DFT results

- ordered Mg₀.₅Zn₀.₅O (#123), -1.5% uniaxial strain along [100]: PBEsol calculated electronic band gap 1.60 eV [lab value: Mg0.5Zn0.5O (alloy, P63mc): band gap 4.5 eV (film)]
- RbNaBeF₄ (#173), on the lattice of KNaBeF4: HSE06@PBE calculated electronic band gap 8.64 eV
- HfMoN₂ (#164): revPBE calculated electronic band gap 0.00 eV
- ordered Mg₀.₇₅Zn₀.₂₅O (#221): LAK calculated electronic band gap 3.12 eV
- LiScCoH₅ (#129), +1.5% biaxial strain in the (001) plane: HSE06 (remark: doubtful: the step to a band edge, which was taken from another method's bands, may not hold here) calculated electronic band gap 1.25 eV
- LuNbO₄ (#115), at 8 GPa: PBE calculated electronic band gap 1.38 eV
- CdMgSSe (#156): PBE+D3(BJ) calculated electronic band gap 1.35 eV
- Pb2SnTiO6 (I4/m): LDA calculated electronic band gap 2.08 eV
- Janus SnSSe (#156), -2.4% biaxial strain in the (0001) plane: LDA calculated electronic band gap 0.48 eV [lab value: SnSSe (alloy, P-3m1): band gap 1.59 eV (nanostructure, diffuse reflectance)]
- ordered MoS₁.₅Te₀.₅, 2D form, +3% biaxial strain in its plane: r2SCAN calculated electronic band gap 0.92 eV
- ordered WSe₁.₅Te₀.₅ (#156), +2.4% uniaxial strain along [1-100]: GW (G0W0 from PBE) (remark: doubtful) calculated electronic band gap 0.99 eV
- WCrCN (I-4m2), at 4 GPa: LDA calculated electronic band gap 0.00 eV
- ordered GeSe₀.₈Te₀.₂ (#12): PBEsol calculated electronic band gap 0.00 eV
- PtPd (#74): WC calculated electronic band gap 0.00 eV
- ordered NiGe₀.₁₂₅Si₀.₈₇₅ (#6), +3% biaxial strain in the (100) plane: LAK calculated electronic band gap 0.00 eV
- Au2ZnSiH8 (P3m1): r2SCAN calculated electronic band gap 0.00 eV
- C, sheet, +3.2% biaxial strain in its plane: PBE calculated electronic band gap 0.00 eV
- Cd4HfSnO8 (P2/m), at 7.5 GPa: PBE calculated electronic band gap 1.04 eV
- β-MoB2 (R-3m): r2SCAN calculated electronic band gap 0.00 eV [lab value: MoB2 (phase not stated): band gap 0 eV (a metal, no gap)]
- Pu2C3-type La₂C₃, -1.5% uniaxial strain along [111], other dimensions held: PBE calculated electronic band gap 0.00 eV [lab value: unstrained La2C3 (I-43d): band gap 0 eV (a metal, no gap)]
- ZrSnS₂Se₂, 2D form: LAK calculated electronic band gap 0.18 eV
- ordered MgSe₀.₇₅Te₀.₂₅ (#8), +3% biaxial strain in the (001) plane, other dimensions held: PBE calculated electronic band gap 2.03 eV
- IrAgCu₂ (#10): r2SCAN calculated electronic band gap 0.00 eV
- ordered Ta₁.₅Nb₀.₅O₅ (#25), +4.5% uniaxial strain along [001]: SCAN calculated electronic band gap 2.34 eV